{"compound": "RuPt2", "space_group": "P-3m1", "method": "TPSS", "calculated band gap [eV]": 0.00}
{"compound": "AgBiF4", "space_group": "R-3m", "method": "DFT-PBE", "calculated band gap [eV]": 2.46}
{"compound": "La2Sc2PbSi", "space_group": "I4mm", "system": "keeping the La2Sc2GeSi lattice", "method": "DFT-PBE", "calculated band gap [eV]": 0.00}
{"compound": "RuNiAl2", "space_group": "P4/mmm", "method": "WC", "calculated band gap [eV]": 0.00}
{"compound": "HfZrSnS6", "space_group": "P3m1", "system": "+2% biaxial strain in the (0001) plane, other dimensions held", "method": "HSE06@PBE", "calculated band gap [eV]": 1.82}
{"compound": "TeMoO6", "space_group": "P4mm", "method": "PBE+U", "calculated band gap [eV]": 0.33}
{"compound": "PbSnO2", "space_group": "P4mm", "system": "(001) plane strained biaxially by +1.2%", "method": "DFT (LDA)", "calculated band gap [eV]": 0.55}
{"compound": "strontium hydride fluoride", "space_group": "F-43m", "system": "keeping the BaHF lattice", "method": "DFT-PBE", "calculated band gap [eV]": 4.44}
{"compound": "PbSi2N4", "space_group": "Cc", "system": "keeping the GeSi2N4 lattice", "method": "HSE06@PBE", "calculated band gap [eV]": 3.01}
{"compound": "YCd3", "space_group": "Fm-3m", "system": "at 1 GPa", "method": "r2SCAN+rVV10", "calculated band gap [eV]": 0.00}
{"compound": "LiNb2O5", "space_group": "Cmmm", "system": "+1.5% [010] uniaxial strain", "method": "DFT-r2SCAN", "calculated band gap [eV]": 0.00}
{"compound": "ordered W0.75Mo0.25S2", "space_group": "P-6m2", "system": "+1.2% [0001] uniaxial strain", "experiment": "W0.75Mo0.25S2 (alloy, P63/mmc): optical gap 1.9 eV (1 layer, reflectance contrast at room temperature)", "method": "DFT (LDA)", "calculated band gap [eV]": 0.82}
{"compound": "ScGaAl2N4", "space_group": "P3m1", "method": "DFT-PBEsol", "calculated band gap [eV]": 2.85}
{"compound": "ordered In1.5Al0.5BN3", "space_group": "Cm", "method": "DFT (LDA)", "calculated band gap [eV]": 0.77}
{"compound": "ordered Si0.5Ge0.25Sn0.25", "space_group": "Pmm2", "method": "DFT-PBE", "remark": "doubtful: so small a gap may close between the k-points", "calculated band gap [eV]": 0.03}
{"compound": "ZnSnO2", "space_group": "P4mm", "system": "at 4 gigapascals", "method": "HSE06@PBE", "calculated band gap [eV]": 1.36}
{"compound": "BVO4", "space_group": "I-4", "system": "+1.6% [110] uniaxial strain", "method": "DFT-PBEsol", "calculated band gap [eV]": 2.87}
{"compound": "Ti3Ta3Al2C4", "space_group": "P-3m1", "system": "(11-20) plane strained biaxially by -1.6%", "method": "DFT-PBE", "calculated band gap [eV]": 0.00}
{"compound": "indium monoselenide", "space_group": "Pnnm", "experiment": "InSe (R3m): band gap 1.22 eV (modulated reflectance at room temperature)", "method": "DFT-PBEsol", "calculated band gap [eV]": 0.27}
{"compound": "Ba2PbSnO6", "space_group": "Fm-3m", "method": "DFT-r2SCAN", "remark": "doubtful: so small a gap may close between the k-points", "calculated band gap [eV]": 0.03}
{"compound": "ordered Zr0.5Ti0.5Si", "space_group": "Pmc2_1", "system": "(001) in-plane biaxial strain of +2.4%, no out-of-plane cell relaxation", "method": "DFT-PBEsol", "calculated band gap [eV]": 0.00}
{"compound": "rutile FeF2", "space_group": "P42/mnm", "system": "+2% biaxial strain in the (001) plane, other dimensions held", "method": "DFT-HSE06", "calculated band gap [eV]": 3.65}
{"compound": "ordered Mg0.5Zn0.5O", "space_group": "Pmc2_1", "system": "+1% [100] uniaxial strain", "experiment": "Mg0.5Zn0.5O (alloy): band gap 4.5 eV (film)", "method": "DFT-HSE06", "calculated band gap [eV]": 3.84}
{"compound": "ZB gallium arsenide", "system": "-1% [111] uniaxial strain", "experiment": "unstrained GaAs (zincblende, F-43m): band gap 1.43 eV", "method": "DFT-r2SCAN", "calculated band gap [eV]": 0.95}